Pb5V3O12Cl (P63/m): calculated and measured properties

Density
- experiment: 6.95 g/cm³ (vanadinite)
- experiment: 6.88 g/cm³ (vanadinite, specific gravity)
- experiment: 6.9 g/cm³
- calculated, r2SCAN+rVV10: 7.04 g/cm³
- calculated, r2SCAN: 6.86 g/cm³

Volume
- experiment: 15.98 Å³/atom (diffraction)
- calculated, r2SCAN: 16.33 Å³/atom
- calculated, r2SCAN+rVV10: 15.91 Å³/atom

Band gap
- experiment: 2.99 eV (powder, diffuse reflectance)
- calculated, r2SCAN+rVV10: 2.92 eV
- calculated, r2SCAN: 3.02 eV
- calculated, HSE06: 3.79 eV